DFT results

Task: estimate the SevenNet-l3i5 (machine-learned potential) result for MgPtP in P-6m2, No. 187.
Answer: volume 17.8 Å³ per atom

Task: estimate the HSE06+D3(BJ) result for BiInS3 in Cmc21, No. 36.
Answer: volume 25.6 Å³ per atom

Task: estimate the MACE-MPA-0 (machine-learned potential) result for Pt3C in R-3c.
Answer: volume 13.8 Å³ per atom

Task: estimate the PET-OMat-S (machine-learned potential) result for BaCuSn in Imm2, No. 44.
Answer: volume 28.5 Å³ per atom

Q: What does HSE06 give for SiSSe in I212121, No. 24?
A: The volume is 24.6 Å³ per atom.

Task: estimate the HSE06 result for ZnS in P3m1, No. 156 ((10-10) in-plane biaxial strain of -0.5%).
Answer: volume 19.9 Å³ per atom
In the lab, unstrained ZnS (10-layer polytype, P63mc) shows a volume of 19.76 Å³/atom (diffraction).

Q: What does HSE03+SOC give for CsAgZnSe2 in I-4m2, No. 119?
A: The volume is 27.8 Å³ per atom.

Task: estimate the r²SCAN+rVV10 result for 2H-Si.
Answer: volume 20.0 Å³ per atom
Experimentally, Si (Fd-3m) has a volume of 20.02 Å³/atom (300 K, diffraction).

Task: estimate the r²SCAN+rVV10 result for TiTaCo2Si2 in Amm2, No. 38.
Answer: volume 12.9 Å³ per atom

Q: What does r2SCAN give for Hf2N2Se in P63/mmc?
A: The volume is 14.9 Å³ per atom.

Q: What does PET-OMat-S (machine-learned potential) give for Zn5S2Se2Te in I-4m2, No. 119?
A: The volume is 23.3 Å³ per atom.

Task: estimate the N12 result for Cs2AgNbSe4 in Fddd, No. 70.
Answer: volume 35.9 Å³ per atom
As measured, it has a volume of 34.89 Å³/atom (diffraction).

Task: estimate the GFN1-xTB (tight binding) result for SnGe2C5 in R3m, No. 160.
Answer: volume 11.2 Å³ per atom

Task: estimate the MACE-MPA-0+D3(BJ) (machine-learned potential) result for In2AlBAs4 in Amm2, No. 38 ((001) in-plane biaxial strain of +0.75%).
Answer: volume 23.3 Å³ per atom

Q: What does BLYP give for CuPt-type Ga2SbAs (SL with (m, n) = (1, 1))?
A: The volume is 29.1 Å³ per atom.

Task: estimate the MACE-MPA-0 (machine-learned potential) result for In2Ga2PSb3 in R3m, No. 160.
Answer: volume 30.4 Å³ per atom

Q: What does r²SCAN+D3(BJ) give for NaSnAs in P63mc, No. 186?
A: The volume is 26.5 Å³ per atom.

Task: estimate the r2SCAN result for Ba2SrNAs in P4/mmm.
Answer: volume 30.0 Å³ per atom

Q: What does r²SCAN+rVV10 give for Si2S3 in R-3m, No. 166?
A: The volume is 17.4 Å³ per atom.

Q: What does GAM give for hexagonal Li3Sb?
A: The volume is 21.0 Å³ per atom.
In experiments on it, the volume is 19.88 Å³/atom (diffraction).

Q: What does PBEsol give for MgYGaSn in Pmmm, No. 47?
A: The volume is 21.8 Å³ per atom.

Task: estimate the N12 result for SnSiO4 in Cmmm, No. 65.
Answer: volume 9.7 Å³ per atom

Task: estimate the r2SCAN result for Tl2ZrCl4IBr in Cm, No. 8 ((001) in-plane biaxial strain of +3%).
Answer: volume 33.2 Å³ per atom

Q: What does HSE06 give for SrMo2Ge2C in P4/mmm, No. 123?
A: The volume is 17.0 Å³ per atom.